With MACE-MPA-0 (machine-learned potential), we obtain for ScZn$_{3}$InO$_{6}$ [R3m] (pressurized to 2 GPa) a volume of 12.7 Å³/atom. Calculations on Al$_{2}$Te$_{5}$ [Cmc2$_{1}$] (biaxial ε$_{∥}$ = +2%, (001) plane) with DFT (LDA) yield a volume of 31.9 Å³/atom. Calculations on Pt$_{5}$GaP [P4/mmm] with DFT-r2SCAN yield a volume of 15.1 Å³/atom. With DFT (LDA), we obtain for Sr$_{2}$CuZnN [P4/mmm] a volume of 20.3 Å³/atom. With r2SCAN-L, we obtain for FeCuN [P4/nmm] (pressurized to 12 GPa) (remark: doubtful) a volume of 9.4 Å³/atom. Calculations on WIrCu [P4/nmm] with PET-OMat-S (machine-learned potential) yield a volume of 14.3 Å³/atom. Calculations on NaAlAsH [P6$_{3}$mc] with WC yield a volume of 18.5 Å³/atom. With PET-OMat-S (machine-learned potential), we obtain for TiCuZnAl [Pmmm] a volume of 14.6 Å³/atom. Calculations on Zn$_{2}$Si [Fm$\bar{3}$m] with DFT-HSE06 yield a volume of 17.2 Å³/atom. Calculations on CaLa$_{7}$Zn$_{2}$ [Amm2] with SevenNet-0 (machine-learned potential) yield a volume of 33.3 Å³/atom. Calculations on ZrSe2 [P21/m] with DFT-PBEsol yield a volume of 22.5 Å³/atom. With DFT-PBEsol, we obtain for In$_{3}$Al$_{2}$Sb$_{5}$ [Cm] a volume of 32.3 Å³/atom. Calculations on Ta$_{8}$AlGaGe$_{2}$ [P422] (biaxial ε$_{∥}$ = -1.2%, (001) plane) with r2SCAN+SOC yield a volume of 16.5 Å³/atom. Calculations on Mg$_{2}$HgBN$_{3}$ [P6$_{3}$/mmc] with DFT-r2SCAN yield a volume of 14.2 Å³/atom. Calculations on RbNa$_{2}$P [Pmmn] with r2SCAN0 yield a volume of 29.6 Å³/atom. Calculations on Mn$_{3}$FeNi$_{2}$ [P4/mmm] with DFT-r2SCAN yield a volume of 12.2 Å³/atom. With DFT-r2SCAN, we obtain for TiTaWRu3 [P3m1] a volume of 15.0 Å³/atom. With rVV10, we obtain for HfSe$_{2}$ [R$\bar{3}$m] a volume of 26.4 Å³/atom. Calculations on HfCuGe [P$\bar{6}$m2] with SevenNet-l3i5 (machine-learned potential) yield a volume of 16.3 Å³/atom. Calculations on CdHg$_{3}$ZnS$_{5}$ [R3m] with DFT-HSE06 yield a volume of 24.6 Å³/atom. With DFT-PBEsol, we obtain for ScCoFeGe$_{2}$ [I$\bar{4}$m2] a volume of 14.5 Å³/atom. Calculations on L12 TiCo$_{3}$ [Pm$\bar{3}$m] (biaxial ε$_{∥}$ = -1.5%, (001) plane) with DFT-r2SCAN (remark: doubtful) yield a volume of 11.5 Å³/atom. Experimentally, unstrained TiCo3 (Pm-3m) has a volume of 11.38 Å³/atom (diffraction). Calculations on CsAuF$_{6}$ [R$\bar{3}$m] (biaxial ε$_{∥}$ = +1%, (0001) plane) with SCAN+rVV10 yield a volume of 17.7 Å³/atom. With MACE-MPA-0+D3(BJ) (machine-learned potential), we obtain for Mo$_{4}$Se$_{5}$STe$_{2}$ [P1] a volume of 21.2 Å³/atom. With SevenNet-0+D3(BJ) (machine-learned potential), we obtain for SiSn [P$\bar{6}$m2] (pressurized to 0.5 GPa) a volume of 26.6 Å³/atom. With HISS, we obtain for Cd$_{3}$Sn$_{3}$Bi$_{2}$AsSb$_{3}$ [Cm] a volume of 34.2 Å³/atom. Calculations on Ba$_{2}$SrAs$_{2}$O$_{8}$ [R$\bar{3}$m] with PET-MAD-S 1.6+D3(BJ) (machine-learned potential) yield a volume of 15.1 Å³/atom. With r2SCANh, we obtain for Cd$_{2}$P$_{2}$O$_{7}$ [C2/m] a volume of 12.4 Å³/atom. In the lab, Cd2P2O7 (P-1) shows a volume of 12.12 Å³/atom (292 K, diffraction). Calculations on Ba$_{2}$Mn$_{2}$FeCoP$_{4}$ [C222] (pressurized to 6 GPa) with DFT-r2SCAN yield a volume of 17.0 Å³/atom. Calculations on Li3TaSe4 [P-43m] with DFT-r2SCAN yield a volume of 30.6 Å³/atom. With r2SCAN+rVV10, we obtain for Ca$_{2}$LaTaO$_{6}$ [R$\bar{3}$] (biaxial ε$_{∥}$ = -0.8%, (0001) plane) a volume of 14.2 Å³/atom. With DFT (LDA), we obtain for Cd2Hg2SeS3 [C2] a volume of 25.3 Å³/atom.